First-principles data

According to SevenNet-l3i5 (machine-learned potential), In2SbAlN4 (space group I-4) (remark: doubtful: the cell is unstable against strain in DFT) has a Voigt–Reuss–Hill shear modulus of 28.87 GPa, a VRH-averaged elastic modulus E of 80.40 GPa, a C11 of 165.5 GPa, a C12 of 104.4 GPa, a C13 of 103.5 GPa and a C33 of 165.3 GPa. At the PBE+D3(BJ) level, In4ClI3 (space group P3m1) (remark: doubtful: the gap is so narrow that the bands may be inverted) shows an electron band mass of 0.55 m₀. According to PET-MAD-S 1.6 (machine-learned potential), WC-type niobium(III) nitride (uniaxially strained by +3% along [1-100]) has a frequency of the lowest Γ-point optical mode (negative values denote imaginary frequencies) of 486.9 cm⁻¹. At the DFT (PBE) level, GeSn₃O₈ (space group Cmmm) shows a direction-averaged hole mass mh (harmonic mean) of 1.489 m₀. At the DFT (PBE) level, niobium monophosphide (space group I4₁md) ((001) biaxial strain, ε = +1%) shows a frequency of the lowest Γ-point optical mode (negative values denote imaginary frequencies) of 177.0 cm⁻¹. According to r2SCAN+rVV10, SnPt₂Sb₂Te₆ (space group R3m) ((0001) biaxial strain, ε = -2%) has a calculated E_gap of 0.00 eV. At the PET-OMat-S (machine-learned potential) level, neodymium ferrite (space group Pm-3m) (P = 10 GPa) (remark: not the ground state) shows a cell volume per atom of 10.8 Å³ per atom. Experimentally, NdFeO3 (Pnma) at ambient pressure has a volume of 11.82 Å³/atom (293 K, diffraction). At the DFT (PBEsol) level, intermetallic WMo₆ (space group Fmmm) ((001) biaxial strain, ε = +1.5%) shows a cell volume per atom of 15.7 Å³ per atom. According to HSE06 hybrid DFT, the barium titanium tin oxide Ba₂TiSnO₆ (space group P4/mmm) has a calculated E_gap of 3.96 eV. At the PBE+U level, Ba₂CrSi₂O₈ (space group Pba2) shows an a-axis length of 8.448 Å, a b lattice parameter of 8.685 Å and a c-axis lattice parameter of 5.295 Å. At the DFT (PBEsol) level, TaVO5 (space group P21/m) (at 10 GPa) shows a cell volume per atom of 12.2 Å³ per atom. In the lab, TaVO5 (Pnma) at ambient pressure shows a volume of 16.19 Å³/atom (diffraction). According to DFT-LDA, Al₂PAs (space group Pmn2₁) has an enthalpy of formation of -0.53 eV/atom. At the DFT (PBE) level, the silver copper sulfide AgCuS₂ (space group P2₁/c) ((001) biaxial strain, ε = +0.75%) shows an a-axis length of 5.640 Å, a b lattice parameter of 4.769 Å, a c-axis lattice parameter of 6.048 Å, a mass density of 4.925 g/cc, an average nearest-neighbor distance of 2.320 Å and a minimum first-shell distance around S of 2.274 Å. According to GFN1-xTB (tight binding), 24R-carborundum ((0001) biaxial strain, ε = +2.4%) has a calculated min. direct gap of 2.818 eV. In experiments on unstrained SiC (cubic, F-43m), the smallest direct gap is 6.0 eV (300 K). According to PBE+U, CaCo₃Ge₄O₁₂ (space group C2) has a maximum atom-resolved spin moment of 2.750 μ_B. According to GFN1-xTB (tight binding), GaB₅N₅P (space group Cm) has a cell volume per atom of 12.4 Å³ per atom. At the GFN1-xTB (tight binding) level, the zirconium molybdenum tin sulfide ZrMo₂SnS₈ (space group P2) (remark: doubtful: it relaxed to a cell whose proportions differ from the given one's by over 8%) shows a cell volume per atom of 19.2 Å³ per atom. At the r2SCAN meta-GGA level, the aluminum indium oxide AlIn₃O₆ (space group R3) (R3-type order, 50% pairs of dissimilar atoms) shows an a-axis length of 5.334 Å, a c-axis lattice parameter of 14.08 Å, a mass density of 6.711 g/cc and an average nearest-neighbor distance of 1.994 Å. At the rev-vdW-DF2 level, Pt₂Pd₂GeSi (space group Cm) (uniaxially strained by +2.4% along [010]) shows a mean density of states in a window of roughly ±0.4 eV centred on EF of 0.351 states/eV per atom. At the r2SCAN+rVV10 level, aluminium nitride (space group P6₃/mmc) (P = 1.5 GPa) shows an electron band mass of 0.29 m₀. According to DFT (PBE), intermetallic AuCuSn₈ (space group C222) (uniaxially strained by -1.6% along [010]) has a longest Sn–X distance (X = first-shell neighbor) of 3.118 Å and a mean transverse normal strain of 0.547 %. According to DFT-LDA, CdSnSbBi (space group Pmm2) (-3% (100) biaxial strain, out-of-plane dimension fixed) (remark: doubtful: it relaxed to a cell whose proportions differ from the given one's by over 8%) has a strain energy per atom of 18.69 meV/atom and a direction-averaged in-plane stress σip (positive for tension) of -3.968 GPa. At the HSEsol level, Al₃Ga₂N₃Sb₂ (space group R3m) shows a calculated E_gap of 0.00 eV. According to DFT (PBE), a two-dimensional (2D) nanosheet of CuGaSSe (remark: doubtful) has a vacuum work function of 5.26 eV. According to SevenNet-l3i5 (machine-learned potential), Ca2ZrTiO6 (space group P4/mmm) (remark: without LO-TO splitting) has an ω_max(Γ) of 797 cm⁻¹. According to r2SCAN meta-GGA, Ti₆GaBSb (space group P-6) (P = 4 GPa) has a cell volume per atom of 15.5 Å³ per atom. At the DFT (PBEsol) level, Hf8N5 (space group P-4m2) (+2.4% uniaxial strain along [001]) (remark: doubtful) shows a strain energy per atom of 7.336 meV/atom. According to r2SCAN+D3(BJ), Na2HgI4 (space group I-4) has a calculated E_gap of 2.73 eV. According to DFT (PBEsol), the lithium lead tungsten oxide Li₂PbWO₆ (space group P4/m) (remark: doubtful: the gap is so narrow that the bands may be inverted) has an electron band mass of 0.20 m₀. At the DFT (PBEsol) level, the barium strontium tungsten oxide BaSrW₂O₈ (space group I-4) shows a calculated E_gap of 4.45 eV. At the Stillinger-Weber (force field) level, Zn₅SSe₃Te (space group Imm2) shows a bulk modulus B0 of 77 GPa. At the DFT (PBEsol) level, cobalt(II) tantalate (space group C2/m) shows a minimum first-shell distance around Ta of 1.823 Å and a longest Ta–X distance (X = first-shell neighbor) of 2.288 Å.